2H-molybdenum ditelluride [P63/mmc], under uniaxial strain of +2% in the [11-20] direction by vdW-DF-cx → atomic volume 25.7 Å³ per atom [experiment: unstrained MoTe2 (P63/mmc): volume = 24.96 Å³/atom (diffraction)]
CoPt2NiSi4 [Pm], biaxial ε∥ = +1.5%, (001) plane by PET-OMat-S (machine-learned potential) → energy relative to the unstrained structure 5.313 meV per atom, average of the two in-plane principal stresses (tension taken as positive) 4.141 GPa
cadmium antimonide (CdSb) [Pbca], biaxial ε∥ = -0.75%, (001) plane by LDA → length of lattice vector a 6.340 Å, b-axis lattice constant 8.097 Å, unit-cell parameter c 8.524 Å, mass density 7.110 g/cm³, average distance from each atom to its closest neighbor 2.764 Å, minimum first-shell coordination distance d_min of Cd 2.764 Å [experiment: CdSb (Pbca): a = 6.47 Å (300 K, on the paper's own axes); unstrained CdSb (orthorhombic, Pbca): density = 6.92 g/cm³]
Sr2MgBiO6 [Fm-3m] by PBE → wavenumber of the lowest-lying optical phonon at the Brillouin zone centre (negative if imaginary) -134.4 cm^-1
HfZr2O6 [P-3m1] by PBEsol → calculated band gap Eg 3.47 eV
alpha-zirconium monosilicide, biaxial ε∥ = +3%, (001) plane by r2SCAN → calculated band gap Eg 0.00 eV [experiment: unstrained ZrSi (B27, Pnma): band gap = 0 eV (metallic, no gap)]
MgCu2ZnO4 [Pm] by MACE-MPA-0 (machine-learned potential) → G_VRH 26.36 GPa, Young's modulus (Voigt–Reuss–Hill average) 73.83 GPa, isotropic Poisson ratio (VRH) 0.400, polycrystalline longitudinal sound velocity 5.714 km/s, shear sound speed (polycrystalline) 2.331 km/s, Debye characteristic temperature from elastic data 343.0 K
Y166 (YMn6Sn6) [P6/mmm], uniaxial strain ∥ [0001]: +2.4%, transverse dimensions constant by PW91 → total magnetic moment per atom 1.04 Bohr magnetons per atom
B2 MnAu [Pm-3m] by WC → total magnetic moment per atom 0.00 Bohr magnetons per atom
Ni3Fe [R-3m], biaxial ε∥ = +1%, (0001) plane by PBEsol → atomic volume 10.7 Å³ per atom [experiment: unstrained Ni3Fe (Pm-3m): volume = 11.14 Å³/atom (diffraction)]
Ta5N6 [P63/mcm], +4.5% (10-10) biaxial strain, out-of-plane dimension fixed by PBEsol → energy relative to the unstrained structure 91.37 meV per atom, average of the two in-plane principal stresses (tension taken as positive) 27.21 GPa
MnSnO3 [R3c], +2% biaxial strain in the (0001) plane by rigid-ion Morse (force field) → atomic volume 12.1 Å³ per atom [experiment: unstrained MnSnO3 (R-3): volume = 12.02 Å³/atom (diffraction)]
TiNb3CN3 [P4/mmm] by r2SCAN → atomic volume 10.6 Å³ per atom
Ba2TiSnO6 [P4/mmm], under uniaxial strain of +4.5% in the [110] direction by PBEsol → calculated band gap Eg 1.71 eV
Hf3NbO8 [P-4m2] by LDA (remark: doubtful: it includes the strain energy of another functional's geometry) → E_form -3.61 eV atom⁻¹
Cd3Zn2S3Se2 [R3m], -3% uniaxial strain along [1-100] by mBJ → conduction-band effective mass 0.22 m_e
platinum disulfide (PtS2), 2D form by PBE+SOC → conduction-band effective mass 0.40 m_e
Rb2ZrWCl6 [P-3m1] by PBEsol → harmonic mean of the directional hole effective masses 0.306 m_e
NiO [R-3m] by PBE+U → C44 117.5 GPa, maximum site-projected spin moment 1.710 μ_B, isotropic Poisson ratio (VRH) 0.270, polycrystalline longitudinal sound velocity 7.276 km/s, shear sound speed (polycrystalline) 4.083 km/s, Debye characteristic temperature from elastic data 637.4 K [experiment: ordered moment = 2 μB (rhombohedral, for Ni, neutron diffraction), Poisson's ratio = 0.28 (single crystal, 298 K, Voigt-Reuss-Hill average of measured pseudocubic elastic constants), longitudinal speed of sound = 6.58 km/s (trigonal, single crystal, 296 K, Hill average from single-crystal constants, ultrasonic pulse), transverse speed of sound = 3.651 km/s (trigonal, single crystal, 296 K, Hill average from single-crystal constants, ultrasonic pulse), Debye temperature = 579.2 K (trigonal, single crystal, 296 K, from elastic constants, ultrasonic pulse)]
vacancy-ordered double perovskite potassium hexabromoplatinate(IV), at 2 GPa by HSE06 → calculated minimum direct band gap 1.903 eV
NbTiV2O8 [Imm2] by HSE06 → total magnetic moment per atom 0.25 Bohr magnetons per atom
copper(II) fluoride (CuF2), 2D form, +1.2% in-plane biaxial strain by HSEsol → electron affinity (EA) 5.20 eV
MoAsF [R3m] by PBE+D3(BJ) → calculated minimum direct band gap 1.311 eV
niobium phosphide (NbP) [P-6m2] by AM05 → bulk modulus 202 GPa [experiment: NbP (I41md): bulk modulus = 207 GPa (synchrotron XRD in a diamond anvil cell)]
HfZrN2 [C2/m], biaxial ε∥ = +0.8%, (010) plane by PBEsol → length of lattice vector a 10.69 Å, b-axis lattice constant 3.176 Å, unit-cell parameter c 5.598 Å, mass density 10.57 g/cm³, average distance from each atom to its closest neighbor 2.249 Å, minimum first-shell coordination distance d_min of Zr 2.272 Å
antifluorite magnesium germanide [Fm-3m] by r2SCAN → atomic volume 21.4 Å³ per atom
PbTiO2Se [P4/mmm] by r2SCAN → mass density 7.368 g/cm³, average distance from each atom to its closest neighbor 2.280 Å, length of lattice vector a 3.994 Å, unit-cell parameter c 5.171 Å, mean bond length between the Se site and its 2 nearest neighbours 2.586 Å
Sc2O2Se [I4/mmm] by PET-OMat-S (machine-learned potential) → atomic volume 15.1 Å³ per atom
Ga4P3As [Amm2], at 1.5 GPa by PBE → conduction-band effective mass 0.11 m_e
TaWMo2S8 [Pmm2], +1.6% uniaxial strain along [001] by rSCAN → density of electronic states g(E) within roughly 0.4 eV on either side of the Fermi level 0.217 states/eV per atom
AuCu3Sn4 [P2/m] by PBE → atomic volume 20.9 Å³ per atom
InGa3O6 [R32] by PBE → energy relative to the R3 ordering 0.533 meV per atom